First-principles data

Q: What does PBE give for GeSnSSe [R3m]?
A: The calculated E_gap is 0.3 eV.

Q: What does LDA give for CdSn3O4 [P4mm, #99]?
A: The calculated E_gap is 0.4 eV.

Task: estimate the HSE06@PBE result for Ba2SnZrO6 [P4/mmm, #123].
Answer: calculated E_gap 4.0 eV
Experimentally, BaZr0.5Sn0.5O3 (alloy, Pm-3m) has a band gap of 4.2 eV (UV-vis diffuse reflectance at room temperature).

Task: estimate the PBEsol result for NaCl-type TbAs (+0.5% [110] uniaxial strain).
Answer: calculated E_gap 0.0 eV

Q: What does HSE06@PBE give for Hf3Si3N8 [P-6, #174]?
A: The calculated E_gap is 3.5 eV.

Q: What does LDA give for CdSn2GeO4 [Cm, #8]?
A: The calculated E_gap is 0.8 eV.

Q: What does HSEsol give for LiC [Immm, #71]?
A: The calculated E_gap is 4.7 eV.

Task: estimate the GLLB-SC result for BaSnHf2O6 [Pmm2, #25] ((001) biaxial strain, ε = +1.6%).
Answer: calculated E_gap 5.0 eV

Q: What does revTPSS give for Rb3NbO8 [I-42m, #121]?
A: The calculated E_gap is 3.0 eV.

Task: estimate the PBE result for TiHf2NbO8 [C2/m, #12].
Answer: calculated E_gap 0.0 eV

Q: What does RPBE give for TaNb2VO10 [Pm, #6] ([010] axis strained by +2.4%, remaining dimensions unchanged)?
A: The calculated E_gap is 1.4 eV.

Task: estimate the PBEsol result for ZnIn2S4 [Aem2].
Answer: calculated E_gap 1.4 eV
As measured, ZnIn2S4 (phase not stated) has a band gap of 2.6 eV (single crystal, photoelectric measurements).